{"compound": "Ti2Au2AlIn", "space_group": "P-4m2", "method": "DFT (r2SCAN)", "volume [Å³/atom]": 19.7}
{"compound": "A15 Cr3Pt", "space_group": "Pm-3n", "system": "(111) in-plane biaxial strain of +1.5%", "method": "r²SCAN-L", "volume [Å³/atom]": 12.6, "experiment": "unstrained Cr3Pt (Pm-3n): volume 13.03 Å³/atom (diffraction)"}
{"compound": "MgLa2", "space_group": "I4/mmm", "system": "at 1.5 GPa", "method": "DFT (PBEsol)", "volume [Å³/atom]": 29.9}
{"compound": "BaAg2CuF8", "space_group": "I-4", "method": "DFT (r2SCAN)", "volume [Å³/atom]": 13.9}
{"compound": "Ta8Sb", "space_group": "I4/mmm", "method": "PET-OMat-S (machine-learned potential)", "volume [Å³/atom]": 18.6}
{"compound": "Ni2Ga2S5", "space_group": "P6_3/mmc", "method": "rev-vdW-DF2", "volume [Å³/atom]": 17.9}
{"compound": "lithium stannate", "space_group": "Cmc2_1", "method": "rigid-ion Morse (force field)", "volume [Å³/atom]": 11.9}
{"compound": "V2MnAl", "space_group": "P4_2/mmc", "method": "PET-OMat-S (machine-learned potential)", "volume [Å³/atom]": 12.8}
{"compound": "vanadyl molybdate", "space_group": "P4/n", "method": "DFT (PBEsol)", "remark": "doubtful", "volume [Å³/atom]": 13.6, "experiment": "volume 13.30 Å³/atom (diffraction)"}
{"compound": "Y2Ti2Rh3", "space_group": "R-3m", "method": "BEEF-vdW", "volume [Å³/atom]": 20.3}
{"compound": "Cd2Hg4S3Se3", "space_group": "Cm", "system": "(100) in-plane biaxial strain of -2.4%", "method": "N12", "volume [Å³/atom]": 26.8}
{"compound": "dihafnium silicide", "space_group": "I4/mcm", "system": "uniaxially strained by -1.5% along [100]", "method": "DFT (r2SCAN)", "volume [Å³/atom]": 18.3}